Calculated properties

formula	space group	case	functional	result	measured
rhombohedral ZnMg3Se4	R-3m, #166	-	PBE	average volume per atom 20.9 Å^3/atom	-
monoclinic SnGeGaSb3Te8	Pm, #6	-	PBE	E_f -0.06 eV atom⁻¹	-
monoclinic TiZr2HfSi4	Pm, #6	biaxially strained by +2.4% in the (100) plane	PBE	density of states within about 0.2 eV of the Fermi energy 0.271 states/eV per atom	-
rhombohedral aluminum carbide	R-3m, #166	-	SevenNet-l3i5 (machine-learned potential)	average volume per atom 11.7 Å^3/atom	volume = 11.42 Å³/atom (diffraction)
cubic germanium tetrabromide	P-43m, #215	biaxially strained by +4.5% in the (001) plane	SevenNet-0+D3(BJ) (machine-learned potential)	average volume per atom 38.8 Å^3/atom	unstrained GeBr4 (P21/c): volume = 34.68 Å³/atom (93 K, diffraction)
orthorhombic SnCd2MgO4	Amm2, #38	uniaxial strain ∥ [010]: +2%, transverse dimensions constant	optB86b-vdW	calculated smallest direct gap 0.722 eV	-
tetragonal SnZrBa2O6	P4/mmm, #123	under biaxial strain of +1% in the (001) plane, other dimensions fixed	PBEsol	average nearest-neighbor distance ⟨d_NN⟩ 2.255 Å; minimum first-shell coordination distance d_min of Sn 2.052 Å; maximum first-shell Sn–neighbour separation r_max 2.108 Å	-
monoclinic CoLi2GeO4	P2/m, #10	+1% uniaxial strain parallel to [010]	PBE	average volume per atom 9.3 Å^3/atom	-